First-principles data

beta-zinc molybdate by PBEsol -> average volume per atom 10.8 Å³ per atom; vs lab value: ZnMoO4 (P-1): volume = 14.27 Å³/atom (diffraction)
Ge1 Mo1 Si7 W3 (P4mm) by vdW-DF3-opt2 -> average volume per atom 13.8 Å³ per atom
Hf1 Se4 Sn1 (P2/m) by vdW-DF2 -> average volume per atom 29.3 Å³ per atom
Pd1 Sn1 (P2_13) by r²SCAN+rVV10 -> average volume per atom 18.4 Å³ per atom; vs lab value: Pd1 Sn1 (Pnma): volume = 18.74 Å³/atom (diffraction)
Al2 N1 P1 (P3m1) by r²SCAN -> average volume per atom 15.0 Å³ per atom
Ge1 Rh2 Sb1 (Pmc2_1) by PET-OMAD-S (machine-learned potential) -> average volume per atom 16.7 Å³ per atom
As3 Be4 Cs1 (P4/mmm) by MS0 -> average volume per atom 19.0 Å³ per atom
tetragonal rutile tin dioxide by PET-OMAD-S (machine-learned potential) -> average volume per atom 12.2 Å³ per atom; vs lab value: volume = 11.92 Å³/atom (diffraction)
Ga3 N4 Y1 (R3m) by PBEsol -> average volume per atom 12.9 Å³ per atom
YCoAl2 (Cmcm) by PBEsol -> average volume per atom 17.2 Å³ per atom
S2 Se4 Sn1 Zr2 (C2) by optB88-vdW -> average volume per atom 26.0 Å³ per atom
Co5 Ta1 (Cmmm) by r²SCAN -> average volume per atom 11.7 Å³ per atom
SnSiGe2 (P3m1) by PBEsol -> average volume per atom 24.7 Å³ per atom
Pb1 Si1 Sn1 (P-3m1) by PBEsol -> average volume per atom 31.2 Å³ per atom
ordered Ga0.5Al0.5Sb (R3m) by PET-OMat-S (machine-learned potential) -> average volume per atom 30.1 Å³ per atom
Cr1 Ti1 V2 (P4/mmm) by MS0 -> average volume per atom 13.6 Å³ per atom